Computed values

r2SCAN+rVV10 run on CoAl3 (P4/mmm), substitutional zinc impurity at the cobalt site (ZnCo), 1/8 substitution finished: density of states N(E) averaged over approximately E_F ± 0.4 eV = 0.432 states/eV per atom
PET-OMAD-S (machine-learned potential) run on SnCuO2 (P4mm), substitutional aluminum impurity at the copper site (AlCu), 1/8 substitution (remark: doubtful: it includes the strain energy of another functional's geometry) finished: substitution energy = -3.93 eV
PET-OMat-S (machine-learned potential) run on ordered Ta0.25Nb0.75 (Fm-3m), neutral interstitial hydrogen (H_i), 32-atom supercell, Ta-rich conditions finished: ΔE_f = -0.35 eV
DFT (PBEsol) run on ordered Al0.5Ga0.5P0.25Sb0.75 (Amm2) finished: ρ = 4.600 g/cm³, mean NN distance = 2.522 Å, unit-cell edge length a = 4.222 Å, b lattice parameter = 8.449 Å, c-axis length = 11.94 Å, avg. distance from Ga to its 4 NNs = 2.582 Å
DFT (PBEsol) run on Mg4S2SeTe (P3m1) finished: formation enthalpy = -1.18 eV atom⁻¹
r2SCAN meta-GGA run on InGa2Al2Sb5 (R3m), (11-20) surface, 4.5 Å film finished: electron affinity (EA) = 3.77 eV
DFT (PBE) run on KTaO3 (Pm-3m), neutral O vacancy, 40-atom cell (remark: doubtful) finished: total spin moment m_s of the cell = 0.367 Bohr magnetons, maximum spin magnetic moment on a single atom = 0.016 Bohr magnetons
DFT (PBEsol) run on Al3In2BN6 (P1) finished: ρ = 5.154 g/cm³, mean NN distance = 1.808 Å, unit-cell edge length a = 5.038 Å, b lattice parameter = 5.460 Å, c-axis length = 5.473 Å, avg. distance from In to its 4 NNs = 2.172 Å
DFT-LDA run on ordered In0.5Ga0.5S (R3m), 2D slab, 1L finished: calculated minimum direct energy gap = 2.231 eV
DFT (PBE) run on K5Sr2P3 (I4/mmm) finished: volume per atom = 34.4 Å³ per atom
DFT (PBE) run on LiNbO3-type lithium tantalate finished: G_H = 84.48 GPa, E_VRH = 206.3 GPa, second-order elastic constant C11 = 223.3 GPa, second-order elastic constant C12 = 50.73 GPa, second-order elastic constant C13 = 77.56 GPa, second-order elastic constant C33 = 259.4 GPa [measured: shear modulus 92.02 GPa (trigonal, 298 K, Hill average of single-crystal elastic constants), Young's modulus 200 GPa (approximate value), C11 233.3 GPa (296 K, ultrasonic velocities), C12 47 GPa (single crystal, 298 K), C13 80 GPa (trigonal, single crystal, constant electric field), C33 275 GPa (trigonal, single crystal, constant electric field)]
DFT (PBE) run on rucklidgeite (PbBi2Te4), 2D slab, 2-layer finished: calculated E_gap = 0.51 eV [measured: PbBi2Te4 (R-3m): band gap 0.23 eV (an indirect gap, at 17 K, by angle-resolved photoemission, on a single crystal)]